Calculated properties

1. B2 NiAl (Pm-3m): PET-OMAD-S (machine-learned potential) Voigt–Reuss–Hill shear modulus 61.54 GPa, isotropic Young's modulus in the Voigt–Reuss–Hill (VRH) scheme 163.1 GPa, elastic stiffness constant C11 187.7 GPa, elastic stiffness constant C12 139.6 GPa, elastic stiffness constant C44 113.2 GPa, Poisson's ratio from the Hill-averaged bulk and shear moduli 0.325 [experiment: shear modulus 71.5 GPa (polycrystal, 295 K), Young's modulus 188 GPa (polycrystal, 298 K), C11 199 GPa, C12 143.2 GPa (single crystal), C44 112 GPa (B2, single crystal, 298 K), Poisson's ratio 0.31 (CsCl type (B2))]
2. cubic europium gallium oxide Eu3GaO (Pm-3m, no. 221): SevenNet-0 (machine-learned potential) Voigt–Reuss–Hill shear modulus 26.66 GPa, isotropic Young's modulus in the Voigt–Reuss–Hill (VRH) scheme 69.58 GPa, elastic stiffness constant C11 104.0 GPa, elastic stiffness constant C12 37.29 GPa, elastic stiffness constant C44 22.93 GPa, Poisson's ratio from the Hill-averaged bulk and shear moduli 0.305
3. anatase HfO2: MACE-MPA-0 (machine-learned potential) Voigt–Reuss–Hill shear modulus 45.58 GPa, isotropic Young's modulus in the Voigt–Reuss–Hill (VRH) scheme 125.2 GPa, energy difference ΔE with respect to the P42/nmc phase -42.03 meV atom⁻¹, Poisson's ratio from the Hill-averaged bulk and shear moduli 0.373, polycrystalline longitudinal sound velocity 5.253 km/s, polycrystalline shear wave velocity 2.361 km/s [experiment: HfO2 (P21/c): shear modulus 109.2 GPa (powder, sonic resonance at room temperature); HfO2 (monoclinic, P21/c): Young's modulus 240 GPa (298 K); HfO2 (phase not stated): Poisson's ratio 0.2]
4. rhombohedral lead zinc sulfide PbZnS2 (R-3m, no. 166): DFT (PBEsol) Voigt–Reuss–Hill shear modulus 21.43 GPa, isotropic Young's modulus in the Voigt–Reuss–Hill (VRH) scheme 58.66 GPa, elastic stiffness constant C11 94.18 GPa, elastic stiffness constant C12 65.94 GPa, elastic stiffness constant C13 57.86 GPa, elastic stiffness constant C33 121.1 GPa
5. trigonal ordered HgSe0.75Te0.25 (P3m1, no. 156): Stillinger-Weber (force field) Voigt–Reuss–Hill shear modulus 16.83 GPa, isotropic Young's modulus in the Voigt–Reuss–Hill (VRH) scheme 45.21 GPa, elastic stiffness constant C11 70.48 GPa, elastic stiffness constant C12 37.69 GPa, elastic stiffness constant C13 34.94 GPa, elastic stiffness constant C33 76.87 GPa
6. rhombohedral InSbSeTe2 (R3m, no. 160): PET-OMat-S+D3(BJ) (machine-learned potential) Voigt–Reuss–Hill shear modulus 11.80 GPa, isotropic Young's modulus in the Voigt–Reuss–Hill (VRH) scheme 31.66 GPa, elastic stiffness constant C11 65.43 GPa, elastic stiffness constant C12 29.70 GPa, elastic stiffness constant C13 24.08 GPa, elastic stiffness constant C33 33.57 GPa
7. cubic ordered Nb3Al0.5In0.5 (Pm-3, no. 200): PET-OMat-S (machine-learned potential) Voigt–Reuss–Hill shear modulus 18.79 GPa, isotropic Young's modulus in the Voigt–Reuss–Hill (VRH) scheme 53.98 GPa, elastic stiffness constant C11 192.1 GPa, elastic stiffness constant C12 116.2 GPa, elastic stiffness constant C44 11.24 GPa, Poisson's ratio from the Hill-averaged bulk and shear moduli 0.436
8. hexagonal tantalum niobium nitride TaNb2N3 (P-6m2, no. 187): PET-OMat-S (machine-learned potential) Voigt–Reuss–Hill shear modulus 215.7 GPa, isotropic Young's modulus in the Voigt–Reuss–Hill (VRH) scheme 530.3 GPa, elastic stiffness constant C11 601.2 GPa, elastic stiffness constant C12 188.0 GPa, elastic stiffness constant C13 151.4 GPa, elastic stiffness constant C33 763.9 GPa
9. Ti2PtAg (P4/mmm): PET-OMat-S (machine-learned potential) Voigt–Reuss–Hill shear modulus 54.75 GPa, isotropic Young's modulus in the Voigt–Reuss–Hill (VRH) scheme 144.6 GPa, elastic stiffness constant C11 210.9 GPa, elastic stiffness constant C12 90.64 GPa, elastic stiffness constant C13 104.7 GPa, elastic stiffness constant C33 189.0 GPa
10. PNbO4 (Cmmm): PET-OMat-S (machine-learned potential) Voigt–Reuss–Hill shear modulus 132.2 GPa, isotropic Young's modulus in the Voigt–Reuss–Hill (VRH) scheme 336.3 GPa, Poisson's ratio from the Hill-averaged bulk and shear moduli 0.272, polycrystalline longitudinal sound velocity 8.972 km/s, polycrystalline shear wave velocity 5.019 km/s, Debye temperature (elastic) 774.4 K
11. tetragonal cadmium mercury telluride Cd2HgTe3 (I-4m2, no. 119): DFT (PBEsol) Voigt–Reuss–Hill shear modulus 14.03 GPa, isotropic Young's modulus in the Voigt–Reuss–Hill (VRH) scheme 37.84 GPa, elastic stiffness constant C11 64.68 GPa, elastic stiffness constant C12 24.66 GPa, elastic stiffness constant C13 35.97 GPa, elastic stiffness constant C33 52.19 GPa
12. Mo (Im-3m): SevenNet-0 (machine-learned potential) Voigt–Reuss–Hill shear modulus 15.98 GPa, isotropic Young's modulus in the Voigt–Reuss–Hill (VRH) scheme 46.94 GPa, elastic stiffness constant C11 321.0 GPa, elastic stiffness constant C12 217.3 GPa, elastic stiffness constant C44 5.19 GPa [experiment: shear modulus 121 GPa (bcc), Young's modulus 324 GPa (bcc), C11 469 GPa (bcc (A2)), C12 168 GPa (single crystal, 298 K), C44 109 GPa (single crystal, 293 K)]
13. PtCu2Co2 (R3m): EAM (force field) Voigt–Reuss–Hill shear modulus 50.28 GPa, isotropic Young's modulus in the Voigt–Reuss–Hill (VRH) scheme 135.8 GPa, elastic stiffness constant C11 239.5 GPa, elastic stiffness constant C12 120.6 GPa, elastic stiffness constant C13 95.14 GPa, elastic stiffness constant C33 257.9 GPa
14. trigonal H2FeO2 (P-3m1, no. 164): rVV10 Voigt–Reuss–Hill shear modulus 30.73 GPa, isotropic Young's modulus in the Voigt–Reuss–Hill (VRH) scheme 77.85 GPa, elastic stiffness constant C11 114.3 GPa, elastic stiffness constant C12 37.59 GPa, elastic stiffness constant C13 33.31 GPa, elastic stiffness constant C33 74.87 GPa
15. hexagonal hafnium chromium nitride HfCrN2 (P-6, no. 174): SevenNet-l3i5 (machine-learned potential) Voigt–Reuss–Hill shear modulus 45.77 GPa, isotropic Young's modulus in the Voigt–Reuss–Hill (VRH) scheme 127.9 GPa, elastic stiffness constant C11 249.3 GPa, elastic stiffness constant C12 201.9 GPa, elastic stiffness constant C13 139.2 GPa, elastic stiffness constant C33 423.9 GPa
16. tetragonal hafnium tantalum carbide Hf3TaC4 (P4/mmm, no. 123): PET-MAD-S 1.6 (machine-learned potential) Voigt–Reuss–Hill shear modulus 168.2 GPa, isotropic Young's modulus in the Voigt–Reuss–Hill (VRH) scheme 405.3 GPa, elastic stiffness constant C11 444.3 GPa, elastic stiffness constant C12 167.2 GPa, elastic stiffness constant C13 75.39 GPa, elastic stiffness constant C33 537.5 GPa
17. monoclinic Ga8P3As3Sb2 (Pm, no. 6): GFN1-xTB (tight binding) Voigt–Reuss–Hill shear modulus 29.42 GPa, isotropic Young's modulus in the Voigt–Reuss–Hill (VRH) scheme 75.99 GPa, Poisson's ratio from the Hill-averaged bulk and shear moduli 0.292, empirical Vickers hardness estimate 4.442 GPa, polycrystalline longitudinal sound velocity 4.601 km/s, polycrystalline shear wave velocity 2.495 km/s
18. trigonal ordered AlSe0.75S0.25 (P3m1, no. 156): SevenNet-0+D3(BJ) (machine-learned potential) Voigt–Reuss–Hill shear modulus 12.75 GPa, isotropic Young's modulus in the Voigt–Reuss–Hill (VRH) scheme 32.43 GPa, elastic stiffness constant C11 69.10 GPa, elastic stiffness constant C12 24.44 GPa, elastic stiffness constant C13 3.49 GPa, elastic stiffness constant C33 33.75 GPa
19. monoclinic hafnium zirconium titanium silicide HfZr4Ti3Si8 (Pm, no. 6): PET-MAD-S 1.6 (machine-learned potential) Voigt–Reuss–Hill shear modulus 91.72 GPa, isotropic Young's modulus in the Voigt–Reuss–Hill (VRH) scheme 223.7 GPa
20. NiFe2Co (P-6m2): PET-OMat-S (machine-learned potential) Voigt–Reuss–Hill shear modulus 44.83 GPa, isotropic Young's modulus in the Voigt–Reuss–Hill (VRH) scheme 120.7 GPa, elastic stiffness constant C11 207.1 GPa, elastic stiffness constant C12 140.1 GPa, elastic stiffness constant C13 61.16 GPa, elastic stiffness constant C33 241.2 GPa
21. trigonal indium aluminum nitride In5AlN6 (P3m1, no. 156): DFT (PBEsol) Voigt–Reuss–Hill shear modulus 57.85 GPa, isotropic Young's modulus in the Voigt–Reuss–Hill (VRH) scheme 153.0 GPa, elastic stiffness constant C11 222.5 GPa, elastic stiffness constant C12 107.8 GPa, elastic stiffness constant C13 94.03 GPa, elastic stiffness constant C33 252.9 GPa
22. tetragonal lead tin selenide Pb6SnSe7 (I4/mmm, no. 139): MACE-MPA-0 (machine-learned potential) Voigt–Reuss–Hill shear modulus 21.51 GPa, isotropic Young's modulus in the Voigt–Reuss–Hill (VRH) scheme 55.48 GPa, elastic stiffness constant C11 71.34 GPa, elastic stiffness constant C12 43.80 GPa, elastic stiffness constant C13 16.54 GPa, elastic stiffness constant C33 99.02 GPa
23. tetragonal Ga5NSb4 (I-4, no. 82): PET-MAD-S 1.6 (machine-learned potential) Voigt–Reuss–Hill shear modulus 35.66 GPa, isotropic Young's modulus in the Voigt–Reuss–Hill (VRH) scheme 89.08 GPa, elastic stiffness constant C11 99.23 GPa, elastic stiffness constant C12 34.11 GPa, elastic stiffness constant C13 42.83 GPa, elastic stiffness constant C33 94.82 GPa
24. tetragonal sodium mercury phosphide NaHgP (P4/nmm, no. 129): DFT (PBE) Voigt–Reuss–Hill shear modulus 14.62 GPa, isotropic Young's modulus in the Voigt–Reuss–Hill (VRH) scheme 39.19 GPa, elastic stiffness constant C11 75.89 GPa, elastic stiffness constant C12 17.80 GPa, elastic stiffness constant C13 27.38 GPa, elastic stiffness constant C33 70.35 GPa
25. NaLiAu2Ge2 (Imm2): PET-OMat-S (machine-learned potential) Voigt–Reuss–Hill shear modulus 20.07 GPa, isotropic Young's modulus in the Voigt–Reuss–Hill (VRH) scheme 53.40 GPa, Poisson's ratio from the Hill-averaged bulk and shear moduli 0.330, polycrystalline longitudinal sound velocity 3.143 km/s, polycrystalline shear wave velocity 1.582 km/s, Debye temperature (elastic) 195.7 K
26. hexagonal Li8GeO6 (P6_3cm, no. 185): PET-MAD-S 1.6 (machine-learned potential) Voigt–Reuss–Hill shear modulus 56.36 GPa, isotropic Young's modulus in the Voigt–Reuss–Hill (VRH) scheme 137.4 GPa, elastic stiffness constant C11 153.4 GPa, elastic stiffness constant C12 47.07 GPa, elastic stiffness constant C13 46.43 GPa, elastic stiffness constant C33 146.6 GPa
27. trigonal indium aluminum gallium antimonide In2AlGaSb4 (P3m1, no. 156): PET-OMAD-S (machine-learned potential) Voigt–Reuss–Hill shear modulus 21.76 GPa, isotropic Young's modulus in the Voigt–Reuss–Hill (VRH) scheme 56.17 GPa, elastic stiffness constant C11 73.50 GPa, elastic stiffness constant C12 32.38 GPa, elastic stiffness constant C13 25.43 GPa, elastic stiffness constant C33 89.64 GPa
28. orthorhombic TiNbRu4NiAl3 (Amm2, no. 38): PET-OMat-S (machine-learned potential) Voigt–Reuss–Hill shear modulus 94.16 GPa, isotropic Young's modulus in the Voigt–Reuss–Hill (VRH) scheme 243.4 GPa, Poisson's ratio from the Hill-averaged bulk and shear moduli 0.292, polycrystalline longitudinal sound velocity 6.313 km/s, polycrystalline shear wave velocity 3.420 km/s, Debye temperature (elastic) 470.1 K
29. tetragonal barium strontium zirconium oxide Ba2SrZr3O9 (P4/mmm, no. 123): rigid-ion Morse (force field) Voigt–Reuss–Hill shear modulus 102.5 GPa, isotropic Young's modulus in the Voigt–Reuss–Hill (VRH) scheme 258.5 GPa, elastic stiffness constant C11 383.1 GPa, elastic stiffness constant C12 80.09 GPa, elastic stiffness constant C13 79.13 GPa, elastic stiffness constant C33 383.6 GPa
30. trigonal Zn3S2Te (P3m1, no. 156): DFT (PBEsol) Voigt–Reuss–Hill shear modulus 29.67 GPa, isotropic Young's modulus in the Voigt–Reuss–Hill (VRH) scheme 77.39 GPa, elastic stiffness constant C11 112.1 GPa, elastic stiffness constant C12 43.78 GPa, elastic stiffness constant C13 39.38 GPa
31. Cd5Zn3S7Se (R3m): PET-MAD-S 1.6 (machine-learned potential) Voigt–Reuss–Hill shear modulus 19.85 GPa, isotropic Young's modulus in the Voigt–Reuss–Hill (VRH) scheme 53.81 GPa, elastic stiffness constant C11 91.05 GPa, elastic stiffness constant C12 46.61 GPa, elastic stiffness constant C13 43.11 GPa, elastic stiffness constant C33 113.7 GPa
32. orthorhombic ruthenium cobalt titanium silicide RuCoTiSi6 (Imm2, no. 44): SevenNet-l3i5 (machine-learned potential) Voigt–Reuss–Hill shear modulus 56.59 GPa, isotropic Young's modulus in the Voigt–Reuss–Hill (VRH) scheme 149.9 GPa, Poisson's ratio from the Hill-averaged bulk and shear moduli 0.324, polycrystalline longitudinal sound velocity 6.762 km/s, polycrystalline shear wave velocity 3.448 km/s, Debye temperature (elastic) 470.7 K